Relaxed structures from a DFT study of interstitial Au in Sb2Te3 (R-3m)

They can include metastable forms and reference structures, such as a clean host or a free molecule. Learned potentials proposed many of the starting structures, and made any amorphous part.

A periodic cell (AuSb20Te30, charge +1), relaxed in r2SCAN+rVV10:
51
Lattice="10.7161 -3.7122 0 -4.2864 2.4748 -10.3073 0 14.8487 0" pbc="T T T"
Te -0.007 9.921 -10.302
Sb 6.457 8.679 -8.478
Sb 4.286 4.922 -8.367
Sb 0.035 12.423 -8.38
Sb 4.291 12.403 -8.355
Sb -2.106 16.136 -8.377
Sb 6.429 1.224 -8.339
Sb 2.147 1.27 -8.301
Sb 0.004 4.98 -8.335
Sb -2.182 8.598 -8.332
Sb 2.125 8.708 -8.344
Te 4.295 7.44 -6.669
Te -2.174 11.18 -6.691
Te 2.126 11.171 -6.65
Te 6.43 11.182 -6.686
Te -0.017 14.884 -6.65
Te 4.276 0.025 -6.631
Te -2.16 3.74 -6.637
Te 6.398 3.722 -6.633
Te 2.129 3.754 -6.635
Te -0.032 7.465 -6.634
Au 6.429 8.679 -5.163
Te 6.459 -1.204 -3.684
Te 0.014 2.472 -3.693
Te 4.306 2.488 -3.689
Te 8.59 2.48 -3.702
Te 2.158 6.183 -3.676
Te 0.024 9.902 -3.684
Te 8.561 9.924 -3.659
Te 2.183 13.614 -3.683
Te 6.43 6.177 -3.645
Te 4.32 9.895 -3.634
Sb 8.572 -2.404 -1.959
Sb 2.141 1.252 -1.988
Sb 6.431 1.295 -1.982
Sb -0.007 4.949 -2.031
Sb 8.574 4.954 -1.982
Sb 2.11 8.645 -1.953
Sb 0.019 12.369 -1.987
Sb 4.326 12.477 -1.981
Sb 4.252 4.936 -1.946
Sb 6.404 8.677 -1.85
Te 0.01 0.016 -0.009
Te 4.298 0.042 -0.011
Te 8.573 0.018 -0.009
Te 2.135 3.714 -0.007
Te 6.427 3.737 -0.012
Te -0.008 7.413 -0.026
Te 8.575 7.442 -0.012
Te 2.145 11.152 -0.023
Te 6.442 11.173 -0.001

A periodic cell (AuSb20Te30, charge +1), relaxed in r2SCAN+rVV10:
51
Lattice="10.7161 -3.7122 0 -4.2864 2.4748 -10.3073 0 14.8487 0" pbc="T T T"
Te 6.418 -1.231 -10.298
Te 6.419 6.23 -10.292
Te 4.266 9.9 -10.284
Te -2.14 13.619 -10.27
Te 2.121 13.6 -10.304
Sb -2.178 8.472 -8.453
Sb 6.372 1.222 -8.355
Sb 2.201 1.264 -8.415
Sb 0.008 4.93 -8.375
Sb 4.281 4.977 -8.372
Sb 0.066 12.27 -8.398
Sb 2.141 8.604 -8.343
Sb 6.417 8.642 -8.294
Sb 4.311 12.351 -8.31
Sb -2.174 16.184 -8.317
Te 6.376 3.717 -6.672
Te -2.235 3.803 -6.659
Te 2.139 3.767 -6.687
Te -0.048 7.399 -6.674
Te 2.117 11.097 -6.657
Te 4.237 0.038 -6.63
Te 4.233 7.426 -6.626
Te -2.336 10.904 -6.617
Te 6.399 11.171 -6.591
Te 0.042 0.648 -6.374
Au -1.042 13.166 -6.043
Te 4.279 2.434 -3.761
Te 6.432 -1.251 -3.706
Te 8.558 2.502 -3.683
Te 0.033 2.605 -3.674
Te 2.121 6.234 -3.664
Te -0.009 9.902 -3.661
Te 4.289 9.878 -3.665
Te 2.127 13.548 -3.718
Te 6.392 6.214 -3.626
Te 8.554 9.864 -3.564
Sb 2.146 1.194 -2.066
Sb 8.558 -2.385 -1.997
Sb 6.393 1.248 -2.032
Sb 4.253 4.934 -2.028
Sb -0.001 5.012 -1.963
Sb 8.546 4.957 -1.961
Sb 2.108 8.714 -1.964
Sb 4.256 12.369 -1.982
Sb 6.343 8.652 -1.864
Sb 0.02 12.339 -1.89
Te 4.253 0.007 -0.028
Te 8.544 0.048 -0.036
Te 2.102 3.683 -0.041
Te 6.389 3.706 -0.03
Te 4.257 7.349 -0.03

A periodic cell (AuSb20Te30, charge +1), relaxed in r2SCAN+rVV10 with forces of up to 0.12 eV/Å left:
51
Lattice="10.7161 -3.7122 0 -4.2864 2.4748 -10.3073 0 14.8487 0" pbc="T T T"
Te 4.306 9.986 -10.301
Te 2.162 13.681 -10.3
Sb 4.248 5.027 -8.455
Sb -2.104 16.027 -8.452
Sb 6.455 1.126 -8.443
Sb 0.039 4.96 -8.375
Sb -2.142 8.666 -8.393
Sb 2.118 8.655 -8.362
Sb 0.014 12.354 -8.365
Sb 2.174 1.315 -8.273
Sb 6.457 8.656 -8.332
Sb 4.3 12.387 -8.325
Te -2.127 3.578 -6.762
Te 6.422 3.657 -6.758
Te -0.032 7.444 -6.658
Te 4.256 7.444 -6.68
Te -2.144 11.13 -6.662
Te 2.13 11.144 -6.65
Te 6.45 11.13 -6.683
Te -0.003 14.838 -6.681
Te 4.308 0.046 -6.629
Te 2.133 3.784 -6.637
Au 7.5 4.082 -4.257
Te 8.734 1.788 -4.016
Te 6.431 -1.313 -3.688
Te 4.342 2.43 -3.735
Te 0.068 2.462 -3.682
Te 2.168 6.142 -3.73
Te 6.358 6.411 -3.678
Te 0 9.891 -3.705
Te 4.344 9.883 -3.699
Te 8.592 9.913 -3.677
Te 2.171 13.597 -3.731
Sb 8.617 -2.446 -2.004
Sb 2.205 1.231 -2.031
Sb 6.474 1.156 -2.049
Sb 4.274 4.985 -2.048
Sb 2.162 8.683 -2.039
Sb 0.019 12.39 -2.032
Sb 4.254 12.384 -2.011
Sb 0.072 4.929 -1.928
Sb 8.555 5.135 -1.947
Sb 6.44 8.881 -1.817
Te 4.343 -0.022 -0.059
Te -0.004 7.44 -0.051
Te 4.294 7.415 -0.061
Te 2.151 11.068 -0.073
Te 8.592 -0.01 -0.029
Te 2.189 3.7 -0.043
Te 6.447 3.705 -0.03
Te 0.015 14.807 -0.046

A periodic cell (AuSb20Te30, charge -1), relaxed in r2SCAN+rVV10:
51
Lattice="10.7161 -3.7122 0 -4.2864 2.4748 -10.3073 0 14.8487 0" pbc="T T T"
Te -2.162 6.222 -10.256
Te 4.305 9.895 -10.27
Te 6.466 -1.225 -10.204
Te -0.052 2.457 -10.196
Te 4.276 2.466 -10.234
Te 6.42 6.163 -10.229
Te 2.174 6.262 -10.25
Te 0.007 9.971 -10.185
Te -2.109 13.626 -10.192
Te 2.14 13.604 -10.22
Sb 2.09 1.233 -8.251
Sb 6.35 1.275 -8.281
Sb -0.044 4.905 -8.329
Sb 4.272 4.979 -8.254
Sb 2.14 8.64 -8.252
Sb -2.116 8.687 -8.261
Sb 6.448 8.678 -8.308
Sb 4.275 12.338 -8.268
Sb 0.023 12.398 -8.196
Sb -2.118 16.136 -8.226
Te 4.269 0.043 -6.563
Te -2.132 3.767 -6.562
Te 2.024 3.752 -6.637
Te 6.402 3.755 -6.573
Te 0.022 7.446 -6.606
Te 4.252 7.408 -6.567
Te 6.373 11.05 -6.613
Te -2.159 11.161 -6.55
Te 2.155 11.185 -6.532
Te -0.016 14.903 -6.496
Te 6.518 -1.783 -3.789
Te 8.908 2.607 -3.76
Te 3.87 2.842 -3.757
Sb 6.35 1.184 -3.695
Te -0.047 2.462 -3.584
Te 6.455 6.189 -3.6
Te 4.274 9.879 -3.553
Te 8.66 9.853 -3.562
Te 0.07 9.952 -3.605
Te 2.213 13.617 -3.611
Te 2.149 6.259 -3.544
Sb 2.105 1.302 -1.931
Sb 8.599 4.973 -1.919
Sb 2.123 8.706 -1.866
Sb 6.458 8.664 -1.896
Sb 0.054 12.391 -1.878
Sb 4.307 12.365 -1.888
Sb 8.588 -2.501 -1.832
Sb -0.003 4.969 -1.849
Sb 4.254 5.027 -1.836
Au 6.35 1.29 -1.095

A periodic cell (AuSb20Te30, charge +1), relaxed in r2SCAN+rVV10:
51
Lattice="10.7161 -3.7122 0 -4.2864 2.4748 -10.3073 0 14.8487 0" pbc="T T T"
Te -4.262 2.513 -10.293
Te 4.3 2.475 -10.276
Te -2.101 6.2 -10.267
Te 2.151 6.181 -10.305
Te -4.268 9.913 -10.297
Sb -2.145 15.887 -8.465
Sb 0.08 4.862 -8.351
Sb 2.234 8.696 -8.434
Sb 0.039 12.357 -8.377
Sb 4.311 12.413 -8.364
Sb 2.172 1.198 -8.337
Sb 6.455 1.217 -8.299
Sb 4.339 4.931 -8.307
Sb 6.401 8.651 -8.349
Sb -2.141 8.769 -8.325
Te 6.41 11.145 -6.674
Te -2.206 11.23 -6.658
Te 2.172 11.199 -6.691
Te -0.016 14.822 -6.679
Te 4.271 0.011 -6.624
Te -2.276 3.483 -6.63
Te 2.15 3.682 -6.633
Te 6.429 3.755 -6.6
Te 4.266 7.468 -6.633
Te 0.076 8.076 -6.374
Au -1.038 5.769 -6.004
Te 4.31 9.873 -3.758
Te 4.328 2.45 -3.66
Te 0.023 2.481 -3.654
Te 2.158 6.116 -3.72
Te 6.465 6.175 -3.707
Te 8.589 9.929 -3.684
Te 0.06 10.028 -3.687
Te 2.159 13.661 -3.666
Te 6.434 -1.206 -3.624
Te 8.583 2.452 -3.537
Sb 2.178 8.618 -2.089
Sb 8.585 -2.463 -1.958
Sb 2.141 1.291 -1.963
Sb 4.299 4.945 -1.974
Sb 8.58 5.049 -1.986
Sb 6.423 8.68 -2.035
Sb 0.036 12.436 -1.976
Sb 4.289 12.373 -2.012
Sb 6.368 1.22 -1.858
Sb 0.054 4.922 -1.879
Te 4.293 -0.065 -0.024
Te 4.284 7.437 -0.036
Te 8.575 7.489 -0.033
Te 2.135 11.104 -0.048
Te 6.421 11.139 -0.024

A periodic cell (AuSb20Te30, charge +1), relaxed in r2SCAN+rVV10 with forces of up to 0.15 eV/Å left:
51
Lattice="10.7161 -3.7122 0 -4.2864 2.4748 -10.3073 0 14.8487 0" pbc="T T T"
Te 6.433 -1.148 -10.271
Te 4.291 2.548 -10.268
Sb 0.028 4.894 -8.433
Sb -2.133 8.551 -8.407
Sb 6.375 8.741 -8.444
Sb -0.014 12.388 -8.372
Sb 2.15 1.22 -8.338
Sb 6.434 1.248 -8.297
Sb 2.168 8.671 -8.334
Sb 4.241 12.366 -8.344
Sb -2.135 16.083 -8.302
Sb 4.303 5.02 -8.232
Te -2.136 3.705 -6.653
Te 0.001 7.292 -6.729
Te -2.174 11.091 -6.736
Te 6.379 11.156 -6.662
Te 4.258 0.007 -6.626
Te 2.127 3.705 -6.648
Te 6.433 3.76 -6.591
Te 4.265 7.502 -6.61
Te 2.094 11.163 -6.627
Te -0.015 14.844 -6.638
Au -1.095 11.507 -4.25
Te 0.152 9.217 -3.991
Te 6.469 -1.244 -3.669
Te 8.562 2.388 -3.668
Te 0.009 2.484 -3.651
Te 4.303 2.464 -3.702
Te 6.464 6.144 -3.714
Te 2.197 6.174 -3.656
Te 4.289 9.861 -3.705
Te 2.12 13.61 -3.68
Te 8.49 10.125 -3.649
Sb 2.154 1.249 -2.003
Sb 6.38 1.254 -1.974
Sb 4.342 4.944 -2.001
Sb 8.614 4.86 -2.042
Sb 0.04 4.974 -1.986
Sb 6.388 8.699 -2.021
Sb 4.283 12.401 -2.019
Sb 2.199 8.641 -1.886
Sb -0.053 12.562 -1.932
Sb 8.565 -2.247 -1.793
Te 4.277 -0.061 -0.043
Te 2.144 3.672 -0.014
Te 6.474 3.695 -0.031
Te 0.003 7.415 -0.01
Te 4.313 7.414 -0.015
Te 8.568 7.415 -0.01
Te 6.417 11.134 -0.039
Te 2.126 11.156 -0.025

A periodic cell (AuSb20Te30, charge -1), relaxed in r2SCAN+rVV10:
51
Lattice="10.7161 -3.7122 0 -4.2864 2.4748 -10.3073 0 14.8487 0" pbc="T T T"
Sb 4.333 4.897 -8.499
Sb 2.135 1.149 -8.4
Sb 6.448 1.152 -8.391
Sb 0.006 4.93 -8.373
Sb -2.081 8.638 -8.417
Sb 2.18 8.651 -8.403
Sb 6.486 8.667 -8.358
Sb 4.313 12.335 -8.364
Sb -2.108 16.049 -8.373
Sb 0.026 12.354 -8.31
Te 4.269 -0.038 -6.682
Te -2.155 3.69 -6.698
Te 2.196 3.68 -6.711
Te 6.43 3.685 -6.727
Te 0.004 7.419 -6.701
Te 4.298 7.396 -6.728
Te -2.129 11.1 -6.666
Te 2.15 11.112 -6.667
Te 6.437 11.143 -6.641
Te -0.001 14.848 -6.635
Au 4.346 4.927 -5.167
Te 6.488 -1.278 -3.696
Te 0.055 2.448 -3.693
Te 8.628 2.422 -3.66
Te 8.632 9.832 -3.72
Te 0.073 9.851 -3.666
Te 4.375 9.88 -3.669
Te 2.198 13.543 -3.717
Te 4.335 2.423 -3.641
Te 2.186 6.15 -3.643
Te 6.459 6.186 -3.634
Sb 8.616 -2.522 -2.06
Sb 2.153 1.165 -1.987
Sb 6.451 1.183 -1.957
Sb 8.632 4.908 -1.98
Sb 2.195 8.684 -1.977
Sb 0.026 12.341 -1.987
Sb 4.317 12.355 -1.997
Sb -0.008 4.905 -1.943
Sb 4.299 4.937 -1.903
Sb 6.499 8.699 -1.924
Te 8.585 -0.071 -0.049
Te 4.293 -0.02 -0.028
Te 2.169 3.663 -0.023
Te 6.458 3.683 -0.031
Te 0.043 7.414 -0.031
Te 4.332 7.427 -0.007
Te 8.631 7.387 -0.014
Te 2.169 11.123 -0.024
Te 6.46 11.115 -0.019
Te 0.039 14.792 -0.033

A periodic cell (AuSb20Te30, charge -1), relaxed in r2SCAN+rVV10:
51
Lattice="10.7161 -3.7122 0 -4.2864 2.4748 -10.3073 0 14.8487 0" pbc="T T T"
Te 2.157 13.666 -10.301
Sb 6.453 8.666 -8.459
Sb 6.427 1.241 -8.354
Sb 4.255 4.906 -8.398
Sb 0.004 4.965 -8.356
Sb -2.157 8.625 -8.361
Sb 2.121 8.695 -8.353
Sb 0.036 12.407 -8.399
Sb 4.296 12.413 -8.388
Sb -2.124 16.14 -8.357
Sb 2.134 1.269 -8.293
Te 4.261 0.028 -6.652
Te 6.38 3.717 -6.67
Te 4.297 7.428 -6.694
Te -0.035 7.453 -6.672
Te -2.162 11.166 -6.697
Te 2.122 11.182 -6.68
Te 6.41 11.171 -6.702
Te -0.02 14.86 -6.653
Te -2.169 3.763 -6.63
Te 2.114 3.764 -6.623
Au 6.43 8.681 -5.163
Te 6.479 -1.202 -3.657
Te 0.028 2.464 -3.701
Te 4.311 2.465 -3.699
Te 8.602 2.483 -3.674
Te 2.163 6.207 -3.673
Te 2.18 13.621 -3.657
Te 6.451 6.193 -3.623
Te 0.028 9.889 -3.649
Te 4.306 9.909 -3.626
Te 8.564 9.932 -3.635
Sb 2.14 1.26 -1.973
Sb 6.431 1.275 -1.974
Sb 4.27 4.933 -1.969
Sb 0.007 4.956 -2.027
Sb 0.025 12.378 -1.978
Sb 4.303 12.45 -1.965
Sb 8.603 -2.396 -1.932
Sb 8.568 4.95 -1.942
Sb 2.11 8.66 -1.927
Sb 6.409 8.697 -1.865
Te 0.025 0.009 -0.009
Te 4.281 0.04 -0.006
Te 8.572 0.018 -0.01
Te 2.151 3.712 -0.013
Te 6.408 3.74 -0.014
Te 10.704 3.696 -0.025
Te 4.28 7.424 -0.005
Te 8.575 7.444 -0.009
Te 2.152 11.174 -0.015

A periodic cell (AuSb38Te57, charge +1), relaxed in r2SCAN+rVV10:
96
Lattice="-4.2864 9.8991 -10.3073 -15.0026 3.7122 0 -4.2864 12.3739 10.3073" pbc="T T T"
Te -4.287 9.902 -10.29
Sb -17.152 12.376 -8.33
Sb -12.87 12.369 -8.32
Sb -8.574 12.384 -8.293
Te -4.284 7.42 -6.614
Te -15.004 11.138 -6.622
Te -10.724 11.142 -6.609
Te -6.424 11.145 -6.615
Te -17.141 14.853 -6.639
Te -12.864 14.855 -6.636
Te -8.585 14.853 -6.637
Te -10.727 6.178 -3.695
Te -6.429 6.182 -3.7
Te -17.148 9.901 -3.688
Te -12.865 9.905 -3.698
Te -8.573 9.9 -3.709
Te -4.279 9.903 -3.703
Te -15.003 13.621 -3.683
Te -10.709 13.626 -3.684
Te -6.424 13.624 -3.7
Te -17.14 17.336 -3.689
Te -8.57 17.324 -3.668
Te -12.856 17.313 -3.624
Sb -12.869 4.946 -1.977
Sb -8.576 4.936 -2.019
Sb -4.282 4.957 -1.989
Sb -14.999 8.665 -1.982
Sb -10.727 8.662 -2.018
Sb -6.423 8.662 -2.017
Sb -17.156 12.371 -1.985
Sb -12.87 12.395 -2.016
Sb -8.566 12.38 -2.014
Sb -19.272 16.103 -2.022
Sb -15.033 16.086 -1.951
Sb -6.427 16.093 -1.977
Sb -10.676 16.084 -1.937
Sb -17.165 19.796 -1.946
Sb -8.544 19.782 -1.943
Sb -12.858 19.802 -1.8
Te -10.718 3.703 -0.001
Te -6.432 3.71 -0.004
Te -2.147 3.723 -0.003
Te -12.863 7.426 -0.02
Te -8.574 7.42 -0.026
Te -4.29 7.431 -0.019
Te -15.013 11.145 -0.006
Te -10.722 11.142 -0.023
Te -6.423 11.139 -0.021
Te -8.561 14.841 -0.005
Te -17.15 14.851 -0.001
Te -12.871 14.853 0.004
Te -19.284 18.561 0.004
Te -15.012 18.558 0.017
Te -10.714 18.557 0.022
Te -21.424 22.267 0.007
Te -17.148 22.269 0.016
Te -12.861 22.277 0.019
Sb -8.575 9.894 1.793
Sb -10.71 6.148 1.941
Sb -6.444 6.153 1.936
Sb -12.889 9.918 1.94
Sb -4.269 9.904 1.945
Sb -10.755 13.614 1.941
Sb -14.998 6.194 1.971
Sb -17.15 9.913 1.972
Sb -15.003 13.607 1.979
Sb -6.402 13.608 1.953
Sb -17.162 17.31 2.02
Sb -12.869 17.318 2.011
Sb -8.565 17.302 2.012
Sb -19.28 21.041 1.982
Sb -15.014 21.039 2.014
Sb -10.707 21.037 2.015
Te -6.425 8.646 3.623
Te -10.719 8.664 3.623
Te -8.578 12.379 3.624
Te -15.005 8.679 3.667
Te -17.154 12.376 3.678
Te -12.861 12.373 3.669
Te -19.294 16.076 3.688
Te -15.009 16.076 3.699
Te -10.725 16.072 3.683
Te -6.431 16.075 3.679
Te -17.155 19.799 3.7
Te -12.864 19.8 3.704
Au -8.572 9.896 5.153
Te -14.998 11.137 6.628
Te -17.146 14.834 6.635
Te -12.849 14.844 6.63
Te -8.572 14.843 6.633
Te -19.297 18.561 6.634
Te -10.722 11.15 6.679
Te -6.428 11.136 6.681
Sb -15 13.601 8.33
Sb -10.703 13.642 8.366
Sb -6.439 13.653 8.364

A periodic cell (AuSb38Te57, charge -1), relaxed in r2SCAN+rVV10:
96
Lattice="-4.2864 9.8991 -10.3073 -15.0026 3.7122 0 -4.2864 12.3739 10.3073" pbc="T T T"
Sb -17.164 12.345 -8.385
Sb -12.878 12.317 -8.33
Sb -8.589 12.375 -8.316
Te -17.163 14.747 -6.689
Te -4.296 7.409 -6.635
Te -15.024 11.108 -6.646
Te -10.736 11.124 -6.623
Te -6.447 11.127 -6.618
Te -8.595 14.846 -6.609
Te -12.887 14.873 -6.597
Te -17.163 16.812 -3.857
Te -10.729 6.191 -3.663
Te -6.448 6.165 -3.678
Te -4.34 9.844 -3.658
Te -17.152 9.894 -3.67
Te -12.866 9.889 -3.664
Te -8.599 9.889 -3.684
Te -10.749 13.614 -3.681
Te -6.444 13.602 -3.698
Te -12.89 17.339 -3.666
Te -8.635 17.306 -3.66
Sb -17.153 19.788 -3.747
Te -14.989 13.563 -3.641
Sb -8.585 4.947 -1.967
Sb -12.869 4.968 -1.96
Sb -4.295 4.956 -1.966
Sb -6.459 8.648 -1.982
Sb -15.003 8.662 -1.958
Sb -12.856 12.361 -1.956
Sb -8.574 12.381 -1.988
Sb -15.017 16.043 -1.963
Sb -19.311 16.052 -1.976
Sb -10.746 16.083 -1.978
Sb -6.46 16.094 -1.976
Sb -8.584 19.799 -1.954
Sb -10.723 8.673 -1.945
Sb -17.166 12.344 -1.947
Sb -12.853 19.804 -1.943
Au -17.153 19.8 -1.165
Te -10.726 3.714 0.007
Te -6.44 3.736 0.027
Te -2.159 3.716 0.016
Te -12.878 7.438 0.022
Te -8.598 7.408 0.025
Te -4.32 7.428 0.01
Te -15.026 11.139 0.013
Te -10.723 11.133 0.014
Te -6.485 11.134 -0.034
Te -12.873 14.832 0.027
Te -8.599 14.838 -0.009
Te -17.173 14.85 -0.006
Te -19.318 18.535 -0.015
Te -14.963 18.538 0.029
Te -10.718 18.545 0.019
Te -21.434 22.222 -0.021
Te -17.142 22.322 0.023
Te -12.863 22.28 0.017
Te -8.589 22.262 0.004
Sb -4.329 9.897 1.937
Sb -6.399 13.629 1.921
Sb -15.015 6.178 1.976
Sb -10.7 6.17 1.984
Sb -6.475 6.176 2.022
Sb -17.185 9.905 1.968
Sb -12.857 9.905 1.992
Sb -8.574 9.92 1.975
Sb -15.013 13.625 1.967
Sb -10.702 13.634 1.989
Sb -17.176 17.316 1.98
Sb -12.919 17.343 1.976
Sb -8.608 17.302 1.996
Sb -19.316 21.016 1.968
Sb -15.022 21.031 1.979
Sb -10.731 21.025 1.988
Te -17.241 12.419 3.622
Te -8.527 12.395 3.619
Te -15.032 8.658 3.672
Te -10.738 8.669 3.686
Te -6.442 8.69 3.685
Te -12.889 12.391 3.683
Te -19.298 16.094 3.658
Te -15.032 16.095 3.681
Te -10.689 16.066 3.7
Te -6.415 16.074 3.664
Te -17.161 19.792 3.673
Te -12.884 19.799 3.683
Te -15.439 11.377 6.432
Te -10.306 11.39 6.482
Te -12.866 14.843 6.644
Te -19.292 18.569 6.639
Te -6.398 11.132 6.663
Te -17.166 14.892 6.658
Te -8.559 14.888 6.655
Sb -15.046 13.619 8.344
Sb -6.441 13.621 8.34
Sb -10.711 13.636 8.366

A periodic cell (AuSb38Te57, charge +1), relaxed in r2SCAN+rVV10:
96
Lattice="-4.2864 9.8991 -10.3073 -15.0026 3.7122 0 -4.2864 12.3739 10.3073" pbc="T T T"
Sb -12.88 12.318 -8.359
Sb -17.152 12.366 -8.352
Sb -8.553 12.32 -8.346
Te -4.283 7.437 -6.667
Te -14.989 11.126 -6.669
Te -10.704 11.117 -6.676
Te -6.414 11.121 -6.656
Te -17.14 14.837 -6.667
Te -12.839 14.793 -6.699
Te -8.574 14.793 -6.692
Te -10.708 6.203 -3.652
Te -6.432 6.211 -3.665
Te -17.127 9.92 -3.652
Te -14.986 13.605 -3.655
Te -12.85 9.913 -3.627
Te -8.556 9.913 -3.633
Te -4.283 9.904 -3.643
Te -10.689 13.603 -3.628
Te -6.422 13.605 -3.636
Te -17.146 17.302 -3.649
Te -12.868 17.289 -3.634
Te -8.562 17.313 -3.641
Sb -4.276 4.93 -2.044
Sb -12.829 4.971 -1.951
Sb -8.564 4.955 -1.995
Sb -10.693 8.675 -1.962
Sb -6.421 8.689 -1.952
Sb -17.112 12.386 -1.994
Sb -19.286 16.084 -1.953
Sb -14.989 16.077 -1.963
Sb -10.689 16.085 -1.965
Sb -6.413 16.091 -1.965
Sb -12.879 19.748 -1.952
Sb -17.156 19.786 -1.988
Sb -14.968 8.73 -1.895
Sb -12.821 12.391 -1.947
Sb -8.534 12.374 -1.939
Sb -8.531 19.792 -1.934
Te -6.409 3.649 -0.045
Te -14.984 3.715 -0.006
Te -10.706 3.703 -0.015
Te -2.141 3.717 -0.01
Te -4.264 7.347 -0.026
Te -12.843 7.437 0.012
Te -8.567 7.408 -0.008
Te -10.707 11.136 0.016
Te -6.414 11.137 0.033
Te -14.997 11.192 0.044
Te -17.146 14.832 0.025
Te -12.853 14.85 0.018
Te -8.557 14.854 0.018
Te -19.27 18.56 -0.003
Te -14.979 18.552 -0.039
Te -10.729 18.572 -0.02
Te -21.416 22.275 -0.01
Te -17.13 22.261 -0.035
Te -12.844 22.27 -0.041
Sb -6.427 5.98 1.814
Sb -4.235 9.74 1.836
Sb -17.087 17.323 1.922
Sb -8.598 17.347 1.946
Sb -19.268 21.032 1.941
Sb -14.972 21.042 1.928
Sb -14.996 6.169 1.965
Sb -10.715 6.159 1.957
Sb -17.115 9.855 1.989
Sb -12.858 9.892 1.968
Sb -8.589 9.857 1.973
Sb -14.97 13.599 1.979
Sb -10.71 13.601 1.98
Sb -6.435 13.693 1.995
Sb -12.848 17.309 1.985
Sb -10.717 21.026 1.955
Te -10.731 8.64 3.64
Te -17.143 12.332 3.625
Te -6.463 16.171 3.621
Te -17.101 19.822 3.604
Te -12.848 19.812 3.642
Te -6.595 8.408 3.678
Te -14.98 8.64 3.66
Te -12.838 12.376 3.668
Te -8.564 12.376 3.653
Te -14.976 16.11 3.661
Te -10.698 16.099 3.656
Te -19.207 16.735 3.917
Au -5.311 10.672 4.182
Te -15.008 11.132 6.645
Te -10.716 11.102 6.621
Te -12.857 14.849 6.628
Te -8.549 14.823 6.612
Te -6.417 11.156 6.703
Te -17.148 14.863 6.654
Te -19.265 18.707 6.742
Sb -14.994 13.622 8.322
Sb -10.699 13.552 8.259
Sb -6.397 13.688 8.38

A periodic cell (AuSb38Te57, charge +1), relaxed in r2SCAN+rVV10:
96
Lattice="-4.2864 9.8991 -10.3073 -15.0026 3.7122 0 -4.2864 12.3739 10.3073" pbc="T T T"
Sb -12.87 12.325 -8.34
Sb -8.543 12.329 -8.319
Sb -17.141 12.375 -8.337
Te -12.843 14.797 -6.665
Te -4.285 7.442 -6.631
Te -14.996 11.134 -6.632
Te -10.708 11.125 -6.633
Te -6.415 11.122 -6.619
Te -17.141 14.84 -6.628
Te -8.573 14.805 -6.649
Te -10.702 6.202 -3.686
Te -6.422 6.2 -3.704
Te -17.122 9.913 -3.683
Te -12.844 9.914 -3.657
Te -8.555 9.905 -3.674
Te -4.28 9.9 -3.677
Te -14.981 13.603 -3.686
Te -10.696 13.596 -3.663
Te -6.422 13.603 -3.678
Te -17.141 17.299 -3.683
Te -12.875 17.282 -3.668
Te -8.568 17.315 -3.683
Sb -4.282 4.92 -2.061
Sb -8.564 4.949 -2.014
Sb -12.834 4.966 -1.963
Sb -10.698 8.667 -1.975
Sb -6.426 8.675 -1.972
Sb -17.118 12.376 -2.013
Sb -12.829 12.379 -1.956
Sb -8.543 12.365 -1.962
Sb -19.295 16.078 -1.972
Sb -14.995 16.063 -1.978
Sb -10.697 16.074 -1.981
Sb -6.419 16.087 -1.987
Sb -12.885 19.744 -1.952
Sb -17.165 19.78 -2.007
Sb -8.543 19.791 -1.959
Sb -14.972 8.717 -1.911
Te -14.985 3.718 -0.008
Te -10.703 3.706 -0.016
Te -6.412 3.657 -0.033
Te -2.139 3.722 -0.006
Te -4.26 7.332 -0.042
Te -12.845 7.439 0.016
Te -8.563 7.409 -0.001
Te -10.709 11.14 0.018
Te -6.416 11.13 0.025
Te -14.999 11.188 0.047
Te -17.152 14.835 0.038
Te -12.852 14.853 0.02
Te -8.561 14.853 0.013
Te -19.275 18.567 -0.007
Te -14.984 18.568 -0.035
Te -10.726 18.572 -0.023
Te -21.419 22.279 -0.017
Te -17.13 22.266 -0.036
Te -12.846 22.278 -0.035
Sb -6.406 5.992 1.826
Sb -4.232 9.722 1.828
Sb -17.064 17.347 1.929
Sb -14.988 6.177 1.984
Sb -10.705 6.161 1.975
Sb -17.105 9.868 2.014
Sb -12.854 9.903 1.986
Sb -8.585 9.858 1.99
Sb -14.964 13.602 1.992
Sb -10.704 13.606 1.997
Sb -6.43 13.694 2.001
Sb -12.841 17.315 2
Sb -8.588 17.351 1.966
Sb -19.262 21.05 1.951
Sb -10.709 21.031 1.971
Sb -14.969 21.056 1.955
Te -17.101 19.84 3.643
Te -6.624 8.404 3.737
Te -14.985 8.643 3.7
Te -10.735 8.642 3.677
Te -17.142 12.341 3.664
Te -12.841 12.382 3.707
Te -8.562 12.378 3.685
Te -14.986 16.113 3.692
Te -10.704 16.104 3.69
Te -6.46 16.165 3.657
Te -12.849 19.816 3.674
Te -19.189 16.69 3.9
Au -5.31 10.656 4.176
Te -15.006 11.133 6.604
Te -10.716 11.094 6.582
Te -12.848 14.85 6.592
Te -8.541 14.819 6.571
Te -17.144 14.867 6.621
Te -6.426 11.166 6.691
Te -19.269 18.69 6.709
Sb -10.702 13.541 8.235
Sb -14.995 13.616 8.303
Sb -6.409 13.696 8.383
